{"compound": "TlIn3H4Se4", "space_group": "P1", "method": "vdW-DF-cx", "calculated minimum direct energy gap [eV]": 1.059}
{"compound": "CLYC (Cs2LiYCl6)", "observed": "band gap = 7.5 eV (estimate from optical spectroscopy)", "method": "DFT-HSE06", "calculated minimum direct energy gap [eV]": 6.424}
{"compound": "In4GaBP6", "space_group": "C222", "method": "GW (G₀W₀@r2SCAN)", "calculated minimum direct energy gap [eV]": 1.364}
{"compound": "CsNaAg2Se2", "space_group": "P-3m1", "method": "DFT-r2SCAN", "calculated minimum direct energy gap [eV]": 0.603}
{"compound": "GaP", "space_group": "P42/mnm", "observed": "GaP (zincblende, F-43m): smallest direct gap = 2.78 eV (300 K, at zone centre)", "method": "DFT-HSE06", "calculated minimum direct energy gap [eV]": 2.113}
{"compound": "CdZn2Se3", "space_group": "P3m1", "method": "QSGW", "calculated minimum direct energy gap [eV]": 2.452}
{"compound": "CsKScBiTe4", "space_group": "P2/m", "method": "DFT-HSE06", "calculated minimum direct energy gap [eV]": 2.084}
{"compound": "KIrTe2", "space_group": "P-3m1", "method": "HLE17", "calculated minimum direct energy gap [eV]": 1.367}
{"compound": "Sn3S4Se2", "space_group": "C2/m", "method": "SG4", "calculated minimum direct energy gap [eV]": 1.053}
{"compound": "Be2SnSiP4", "space_group": "I-4", "system": "+1% biaxial strain in the (001) plane", "method": "GLLB-SC", "calculated minimum direct energy gap [eV]": 2.005}
{"compound": "cubic BP", "observed": "BP (F-43m): smallest direct gap = 4.25 eV (film, photo- and electroreflectance)", "method": "DFT-PBEsol", "calculated minimum direct energy gap [eV]": 3.380}
{"compound": "Rb2SO2F4", "space_group": "I4/mmm", "method": "CAM-B3LYP", "calculated minimum direct energy gap [eV]": 9.729}
{"compound": "Th2N2Se", "space_group": "P-3m1", "method": "M06-2X", "calculated minimum direct energy gap [eV]": 4.931}
{"compound": "B2PSb", "space_group": "R3m", "system": "at 4 GPa", "method": "DFT-r2SCAN", "calculated minimum direct energy gap [eV]": 1.821}
{"compound": "In7AlP8", "space_group": "R3m", "system": "on the lattice of In7AlAs8", "method": "DFT-r2SCAN", "calculated minimum direct energy gap [eV]": 0.626}
{"compound": "NaZnAsO4", "space_group": "I-4", "method": "DFT-r2SCAN", "calculated minimum direct energy gap [eV]": 3.925}
{"compound": "Ga2Al2B3Sb7", "space_group": "I-4m2", "method": "r2SCAN0+SOC", "calculated minimum direct energy gap [eV]": 1.086}
{"compound": "In4Se5S", "space_group": "Cm", "system": "+2.4% uniaxial strain along [010], other dimensions held", "method": "r2SCANh", "calculated minimum direct energy gap [eV]": 1.438}
{"compound": "In5P4As", "space_group": "I-4m2", "method": "AM05", "calculated minimum direct energy gap [eV]": 0.345}
{"compound": "Al3GaO4", "space_group": "P1", "system": "+2.4% uniaxial strain along [001]", "method": "r2SCAN+D3(BJ)", "calculated minimum direct energy gap [eV]": 3.065}
{"compound": "tungstenite (WS2)", "space_group": "P63/mmc", "system": "+2.25% uniaxial strain along [11-20]", "observed": "unstrained WS2 (P63/mmc): smallest direct gap = 1.97 eV (spectroscopic ellipsometry)", "method": "HSE06+D3(BJ)", "calculated minimum direct energy gap [eV]": 2.109}
{"compound": "Cd2ZnSe3", "space_group": "P3m1", "observed": "Cd2ZnSe3 (alloy, P63mc): band gap = 1.99 eV (295 K, photoluminescence)", "method": "r2SCAN+SOC", "calculated minimum direct energy gap [eV]": 0.999}
{"compound": "HfTiSi2O8", "space_group": "C222", "system": "-2.25% uniaxial strain along [010]", "method": "r2SCAN+D3(BJ)-ATM", "calculated minimum direct energy gap [eV]": 2.817}
{"compound": "wurtzite BeO", "space_group": "P63mc", "system": "-1.5% uniaxial strain along [0001]", "observed": "unstrained BeO (P63mc): band gap = 10.6 eV", "method": "DFT-r2SCAN", "calculated minimum direct energy gap [eV]": 8.574}